With DFT-PBEsol, we obtain for PdInSn2 [No. 164] (-1.2% biaxial strain in the (10-10) plane) a cell volume per atom of 23.3 Å³ per atom. With DFT-PBE, we obtain for CaSrTi2O6 [P4/mmm] a cell volume per atom of 12.0 Å³ per atom. Calculations on Ge2Sc2S5 [P-3m1] with DFT (LDA) yield a cell volume per atom of 19.4 Å³ per atom. With PET-OMat-S (machine-learned potential), we obtain for Fe3O4 [No. 216] a cell volume per atom of 11.2 Å³ per atom. As measured, Fe3O4 (F-43m) has a volume of 10.56 Å³/atom (diffraction). Calculations on 3R-CuRhO2 with DFT-r2SCAN yield a cell volume per atom of 11.8 Å³ per atom. As measured, it has a volume of 11.71 Å³/atom (diffraction). With DFT-r2SCAN, we obtain for NbS [No. 187] a cell volume per atom of 15.6 Å³ per atom. When it is measured, the volume is 15.55 Å³/atom (diffraction). With DFT (LDA), we obtain for YRu3Si2 [No. 191] (-0.5% biaxial strain in the (11-20) plane) a cell volume per atom of 15.4 Å³ per atom. Calculations on Mn6AuGaC2 [No. 123] with SevenNet-l3i5 (machine-learned potential) yield a cell volume per atom of 12.0 Å³ per atom. With DFT-PBE, we obtain for calcite-type ScBO3 (+2% biaxial strain in the (11-20) plane) a cell volume per atom of 10.6 Å³ per atom. As measured, unstrained ScBO3 (R-3c) has a volume of 9.93 Å³/atom (diffraction). With SevenNet-l3i5 (machine-learned potential), we obtain for AlWN2 [No. 194] a cell volume per atom of 9.9 Å³ per atom. Calculations on In3GaAlSb5 [No. 160] with DFT (LDA) yield a cell volume per atom of 31.8 Å³ per atom. Calculations on Fe2InO4 [No. 166] (spins alternating (10-10) planes) with DFT-PBEsol yield a cell volume per atom of 11.6 Å³ per atom.